First-principles data

crystal & symmetry & system & theory & remark & result & experiment \\
\hline
Mg$_3$SrSi$_4$O$_{12}$ & C2 & - & diffusion Monte Carlo on cohesion (with LDA's fixed nodes) & - & cohesive energy E$_{coh}$ from diffusion quantum Monte Carlo 6.075 eV/atom & - \\
lanthanum vanadium nitride La$_3$V$_2$N$_6$ & I4/mmm & - & r2SCAN meta-GGA & - & K$_0$ 163 GPa & - \\
magnesium nickel manganese oxide Mg$_3$Ni$_3$MnO$_8$ & R$\bar{3}$m & - & r2SCAN+U & - & ΔH$_f$ -2.11 eV/atom & - \\
(010)-oriented intermetallic Ti$_5$Fe$_3$ surface & Immm & - & r2SCAN meta-GGA & - & specific surface energy 2.21 J m-2 & - \\
chromous orthosilicate & Fddd & - & r2SCAN+U & - & K$_0$ 117 GPa & bulk modulus 94.7 GPa (single crystal, high-pressure single-crystal X-ray diffraction to 9.2 GPa) \\
LiMn10O20 & C2/c & - & r2SCAN+U & - & max. atomic moment 3.39 μ_B; saturation magnetisation μ_0M_s 1.08 T; FM stabilisation energy against the most favourable competing order 3 meV per magnetic atom & - \\
(11$\bar{2}$1)-oriented Cs$_3$OBr surface & P6$_3$/mmc & - & r2SCAN+rVV10 & - & specific surface energy 0.25 J m-2 & - \\
gadolinium copper oxide Gd$_3$CuO$_6$ & P$\bar{1}$ & - & r2SCAN+U+rVV10 & - & G 57 GPa; E 151 GPa & - \\
(10$\bar{1}$)-oriented lithium nickel dioxide surface & C2/m & - & r2SCAN meta-GGA & - & ionization energy 5.18 eV & - \\
CaZn2As2 & P-3m1 & - & r2SCAN+rVV10 & - & volume 20.5 Å3/atom & volume 21.03 Å³/atom (diffraction) \\
lacroixite (NaAl(PO$_{4}$)F) & - & - & diffusion Monte Carlo on cohesion (with LDA's fixed nodes) & - & cohesive energy E$_{coh}$ from diffusion quantum Monte Carlo 5.50 eV/atom & - \\
tantalum iron silicide TaFeSi$_2$ & Pbam & - & r2SCAN meta-GGA & - & net magnetization 0.00 μB/atom & - \\
MgCoGa & Imma & (110) surface & r2SCAN meta-GGA & - & specific surface energy 1.37 J m-2 & - \\
CrOF & Pmmn & - & derived from the RPA on the spins' coupling (on r2SCAN+U's orbitals) & too small to rank the orders & energy gain of the best antiparallel spin arrangement over parallel alignment in the random phase approximation 1 meV per magnetic atom & - \\
Cd3Te2Se & P3m1 & - & r2SCAN+rVV10 & - & volume 32.5 Å3/atom & - \\
Fe$_2$Pr$_2$Si$_2$C & C2/m & - & r2SCAN meta-GGA & - & K$_0$ 88 GPa & - \\
titanium vanadium oxide Ti$_{15}$VO$_{24}$ & P1 & - & r2SCANh & - & max. atomic moment 1.99 μ_B; saturation magnetisation μ_0M_s 0.03 T & - \\
Ruddlesden-Popper Al$_2$Sm$_2$SrO$_7$ & - & - & r2SCAN meta-GGA & - & ΔH$_f$ -3.53 eV/atom & - \\
Mn$_3$Se$_2$S$_4$ & Pbca & - & r2SCAN meta-GGA & - & max. atomic moment 4.29 μ_B; saturation magnetisation μ_0M_s 0.00 T; FM stabilisation energy against the most favourable competing order -107 meV per magnetic atom & - \\
BiRaO$_2$Br & Cmcm & - & r2SCAN+rVV10 & - & ΔH$_f$ -2.13 eV/atom & - \\
calcium nickel oxide CaNi$_4$O$_8$ & R$\bar{3}$m & - & r2SCAN meta-GGA & - & G 58 GPa; E 147 GPa & - \\
barium mercury sulfide BaHgS$_2$ & Pmc2$_1$ & (101) surface & r2SCAN meta-GGA & - & specific surface energy 0.49 J m-2 & - \\
C2Te2F6 & P21/c & - & r2SCAN+D4 & - & net magnetization 0.00 μB/atom & - \\
CoTi2S4 & C2/m & double counting: following, bands: r2scan, kelvin: 600 & r2SCAN+DMFT at 600 K & - & magnetic-ion character at the poorer band edge in DMFT, set to 0 if gapless or if a wide band determines the gap 0.00 % & - \\